DFT results

Within DFT (PBEsol), LiFeF₆ [R3̄] (+3.6% [0001]/[112̄0] shear strain) (remark: without LO-TO splitting) is found to have a highest optical phonon frequency at Γ of 663 1/cm.

Li₂Sc₂STe₃ [C2] was studied in MACE-MPA-0 (machine-learned potential) (remark: without LO-TO splitting), where its highest optical phonon frequency at Γ equals 301 1/cm.

Within hybrid DFT (HSE06), Nb₅Sn [Cmmm] (remark: without LO-TO splitting) is found to have a highest optical phonon frequency at Γ of 250 1/cm.

Within r2SCAN+D3(BJ), Ba₄SbTe₂I [I4/mmm] (remark: without LO-TO splitting) is found to have a highest optical phonon frequency at Γ of 124 1/cm.

Within DFT-LDA, BaCuBi [P6̄m2] (remark: without LO-TO splitting) is found to have a highest optical phonon frequency at Γ of 164 1/cm.

Within DFT (PBEsol), HfTaSi [Fmmm] (remark: without LO-TO splitting) is found to have a highest optical phonon frequency at Γ of 399 1/cm.

Within r2SCAN+D4, RaAlO₆I [P312] (remark: without LO-TO splitting) is found to have a highest optical phonon frequency at Γ of 723 1/cm.

CaFeMnP2 [I-4m2] was studied in DFT (PBEsol) (remark: without LO-TO splitting), where its highest optical phonon frequency at Γ equals 436 1/cm.

lithium zinc orthophosphate [I4̄] (uniaxially strained by +0.5% along [100]) was studied in DFT (PBEsol) (remark: without LO-TO splitting), where its highest optical phonon frequency at Γ equals 1002 1/cm.

Within SevenNet-l3i5 (machine-learned potential), plumbous chloride [P2₁/m] (+1% biaxial strain parallel to (100)) (remark: without LO-TO splitting) is found to have a highest optical phonon frequency at Γ of 179 1/cm.

PtLi₂In [P4/mmm] was studied in DFT (PBEsol) (remark: without LO-TO splitting), where its highest optical phonon frequency at Γ equals 421 1/cm.

Within BEEF-vdW, Nb2PtAl3 [Cmmm] (+2% biaxial strain in the (001) plane) (remark: without LO-TO splitting) is found to have a highest optical phonon frequency at Γ of 333 1/cm.

Ti₄PAsBiSb [P2/m] (+3% biaxial strain in (001), no Poisson relaxation) was studied in DFT (PBEsol) (remark: without LO-TO splitting), where its highest optical phonon frequency at Γ equals 423 1/cm.

Within DFT (PBEsol), Ba₂Sn₃O₈ [C2/m] (+1.5% biaxial strain parallel to (001)) (remark: without LO-TO splitting) is found to have a highest optical phonon frequency at Γ of 592 1/cm.

CdI2-type zirconium(IV) telluride (under uniaxial strain of +3% in the [112̄0] direction, other dimensions fixed) was studied in DFT-LDA (remark: without LO-TO splitting), where its highest optical phonon frequency at Γ equals 216 1/cm.

Measurements on unstrained MgO (rocksalt, Fm-3m) find a highest zone-centre phonon of 396 cm⁻¹ (single crystal, 300 K, infrared spectroscopic ellipsometry). Within DFT (r2SCAN), periclase (magnesium monoxide) (+1.5% [001]/[110] shear strain) (remark: without LO-TO splitting) is found to have a highest optical phonon frequency at Γ of 399 1/cm.

Within PET-MAD-S 1.6+D3(BJ) (machine-learned potential), TeI₃ [Cm] (remark: without LO-TO splitting) is found to have a highest optical phonon frequency at Γ of 184 1/cm.

Within r2SCAN+D3(BJ), GeIBr2 [C2/m] (at 2 GPa) (remark: without LO-TO splitting) is found to have a highest optical phonon frequency at Γ of 326 1/cm.

Within DFT (PBEsol), Sr4P2HBr [R-3m] (remark: without LO-TO splitting) is found to have a highest optical phonon frequency at Γ of 629 1/cm.

CsMgAgS2 [Cmme] (-3% biaxial strain in the (010) plane) was studied in hybrid DFT (HSE06) (remark: without LO-TO splitting), where its highest optical phonon frequency at Γ equals 398 1/cm.

Within DFT (r2SCAN), chalcopyrite BeSiP₂ (remark: without LO-TO splitting) is found to have a highest optical phonon frequency at Γ of 595 1/cm.

Ag₂HgSnSe₄ [I4̄2m] was studied in DFT (r2SCAN) (remark: without LO-TO splitting), where its highest optical phonon frequency at Γ equals 226 1/cm.

AlInO₂ [I4mm] (uniaxially strained by +2% along [110]) was studied in DFT (PBEsol) (remark: without LO-TO splitting), where its highest optical phonon frequency at Γ equals 605 1/cm.

CuF3 [P6322] (-3% biaxial strain in the (10-10) plane, other dimensions held) was studied in DFT (PBEsol) (remark: without LO-TO splitting), where its highest optical phonon frequency at Γ equals 560 1/cm.